Computed values

DFT (PBEsol) gives Ta4VN5 (P-6m2, #187) (-0.8% biaxial strain parallel to (0001)) a cell volume per atom of 10.1 A^3/atom.
DFT (PBEsol) predicts that Ni3TeO6 (R3, #146) (-2% biaxial strain parallel to (0001)) has a largest local magnetic moment (spin contribution) of 1.442 μ_B, an E_strain of 8.035 meV per atom and a mean in-plane normal stress in the tension-positive convention of -6.064 GPa. In experiments on Ni3TeO6 (R3), the ordered moment is 1.93 μB (for Ni, taken as equal on the three Ni sites, at 1.5 K, by neutron diffraction, on a powder).